Simulation summary

Calculations on Cu2OSe [P-4m2] with MACE-MPA-0 (machine-learned potential) (remark: without LO-TO splitting) yield a top zone-centre optical mode of 369 1/cm.
Calculations on Ba2RbPCl2 [#187] (on the lattice of CsBa2PCl2) with PBE (remark: without LO-TO splitting) yield a top zone-centre optical mode of 235 1/cm.
With PET-MAD-S 1.6 (machine-learned potential), we obtain for AlGa2ScS6 [#146] (remark: without LO-TO splitting) a top zone-centre optical mode of 372 1/cm.
Calculations on Ru2Au2CdGe [P-6m2] with MACE-MPA-0 (machine-learned potential) (remark: without LO-TO splitting) yield a top zone-centre optical mode of 221 1/cm.
With PBE, we obtain for ordered ZnS0.5Te0.5 [#115] (-2.25% biaxial strain in the (110) plane) (remark: without LO-TO splitting) a top zone-centre optical mode of 254 1/cm.
With PET-OMat-S (machine-learned potential), we obtain for LaSm [#166] (remark: without LO-TO splitting) a top zone-centre optical mode of 79 1/cm.
Calculations on rock-salt NbC [#225] with LDA (remark: without LO-TO splitting) yield a top zone-centre optical mode of 552 1/cm. In the lab, it shows a zone-centre TO phonon of 17 THz (zone-centre optical mode, TO and LO not distinguished).
Calculations on SiGe7 [Pmm2] (+0.75% shear strain between [100] and [010]) with Tersoff (force field) (remark: without LO-TO splitting) yield a top zone-centre optical mode of 424 1/cm.
With PET-MAD-S 1.6 (machine-learned potential), we obtain for WN [P-6m2] (on the lattice of TaN) (remark: without LO-TO splitting) a top zone-centre optical mode of 391 1/cm.
Calculations on zinc-blende CuBr with PBEsol (remark: without LO-TO splitting) yield a top zone-centre optical mode of 145 1/cm. In the lab, it shows a highest zone-centre phonon of 138 cm⁻¹ (single crystal, 80 K, Raman).
With LDA, we obtain for antifluorite K2O (-1.6% uniaxial strain along [111]) (remark: without LO-TO splitting) a top zone-centre optical mode of 251 1/cm.
Calculations on GaAl2As3 [P3m1] with GFN1-xTB (tight binding) (remark: without LO-TO splitting) yield a top zone-centre optical mode of 349 1/cm.
Calculations on CrTiO3 [#155] with SevenNet-l3i5 (machine-learned potential) (remark: without LO-TO splitting) yield a top zone-centre optical mode of 598 1/cm.
Calculations on LuTaO4 [P-4m2] with SevenNet-l3i5 (machine-learned potential) (remark: without LO-TO splitting) yield a top zone-centre optical mode of 676 1/cm.
Calculations on ScLaO3 [#156] with PBEsol (remark: without LO-TO splitting) yield a top zone-centre optical mode of 576 1/cm.
With GFN1-xTB (tight binding), we obtain for a nanosheet of ordered MoSe0.5S1.5 (-1.6% biaxial strain in its plane) (remark: without LO-TO splitting) a top zone-centre optical mode of 404 1/cm.
With MACE-MPA-0 (machine-learned potential), we obtain for InSc3O4Se2 [#38] (remark: without LO-TO splitting) a top zone-centre optical mode of 645 1/cm.
Calculations on fluorite-type SnO2 [#225] with PBE (remark: without LO-TO splitting) yield a top zone-centre optical mode of 502 1/cm. Experimentally, SnO2 (rutile, P42/mnm) has a highest zone-centre phonon of 782 cm⁻¹ (single crystal, B2g, Raman active).
Calculations on Au2Li [#164] (+2.4% biaxial strain in the (0001) plane) with SevenNet-l3i5 (machine-learned potential) (remark: without LO-TO splitting) yield a top zone-centre optical mode of 404 1/cm.
Calculations on MoSiC2 [#156] with PET-MAD-S 1.6 (machine-learned potential) (remark: without LO-TO splitting) yield a top zone-centre optical mode of 808 1/cm.
With PBE, we obtain for ordered HfSn0.5Si0.5O4 [#119] (-1.5% biaxial strain in the (001) plane) (remark: without LO-TO splitting) a top zone-centre optical mode of 930 1/cm.
With MACE-MPA-0 (machine-learned potential), we obtain for Hf3ZrO8 [P1] (remark: without LO-TO splitting) a top zone-centre optical mode of 694 1/cm.
Calculations on Ga2InAs3 [#119] (-1.6% biaxial strain in the (001) plane) with PBEsol (remark: without LO-TO splitting) yield a top zone-centre optical mode of 257 1/cm.
With MACE-MPA-0 (machine-learned potential), we obtain for ordered In0.5Ga0.5P0.5As0.5 [#160] (-1.5% biaxial strain in the (0001) plane) (remark: without LO-TO splitting) a top zone-centre optical mode of 334 1/cm.
Calculations on GaAg [#221] (on the lattice of IrGa) with PET-MAD-S 1.6 (machine-learned potential) (remark: without LO-TO splitting) yield a top zone-centre optical mode of 206 1/cm.
Calculations on ordered Sn0.25Ge0.125Si0.625 [#111] with PBEsol (remark: without LO-TO splitting) yield a top zone-centre optical mode of 434 1/cm.
With Stillinger-Weber (force field), we obtain for Hg3S2Se [P3m1] (remark: without LO-TO splitting) a top zone-centre optical mode of 343 1/cm.
Calculations on Au2Ti [#139] (+1.6% biaxial strain in the (001) plane) with MACE-MPA-0 (machine-learned potential) (remark: without LO-TO splitting) yield a top zone-centre optical mode of 198 1/cm.
With PBE, we obtain for a nanosheet of ordered SbTa0.5Nb0.5S4 (-0.5% biaxial strain in its plane) (remark: without LO-TO splitting) a top zone-centre optical mode of 337 1/cm.
Calculations on Zn6SeTe5 [P3m1] with Stillinger-Weber (force field) (remark: without LO-TO splitting) yield a top zone-centre optical mode of 304 1/cm.
Calculations on Al3Ni3TaTi [#160] with PET-OMat-S (machine-learned potential) (remark: without LO-TO splitting) yield a top zone-centre optical mode of 326 1/cm.
With PET-MAD-S 1.6 (machine-learned potential), we obtain for TiTaC2 [Pmmn] (+3% shear strain between [001] and [100]) (remark: without LO-TO splitting) a top zone-centre optical mode of 659 1/cm.